DFT results

Formula; Symmetry; Case; Functional; Result; expt.
Sn2Hf5; P-3m1; (11-20) slab; r2SCAN; WF 4.22 eV; -
V5Rb3O14; P31m; -; r2SCANh; average volume per atom 15.8 Å³ per atom; volume = 15.76 Å³/atom (296 K, diffraction)
MgB9N; R-3m; interstitial Br atom; the study of a defect (r2SCAN, against HSE06's band edges, with one trapped carrier's self-interaction removed); "energy of formation of the defect with the Fermi energy at the gap centre, in the growth limit that favours it 9.07 eV; interstitial E_f at EF = Eg/2 (elemental chemical potential) 7.51 eV"; -
KGe3AsP2; Pmc21; (010) slab; r2SCAN+rVV10; ionization energy 3.53 eV; -
Zn3Pd2Ba; P6/mmm; -; r2SCAN+rVV10; "shear elastic modulus 28 GPa; Young's modulus E 74 GPa"; -
PbZr4C2; Cmcm; -; r2SCAN; formation enthalpy -0.70 eV atom⁻¹; -
InCd24Hg7Se32; P-43m; -; r2SCAN+rVV10; net magnetization 0.00 μ_B/atom; -
kyawthuite (BiSbO4); C2/c; -; r2SCAN; electronic part of the relative permittivity at the r²SCAN level 4.97; -
LuScB2O6; R-3; -; r2SCAN; net magnetization 0.00 μ_B/atom; -
AgNa2F4; P21/c; -; HSE06; calculated band-gap energy 2.97 eV; -
Ga2Sr3O6; P21; -; r2SCAN; "ρ 4.31 g cm⁻³; formation energy with respect to competing phases 95 meV/atom; energy of cohesion 5.10 eV atom⁻¹"; -
Cd2HgSe2S; Cmc21; -; HSE06; calculated band-gap energy 1.20 eV; -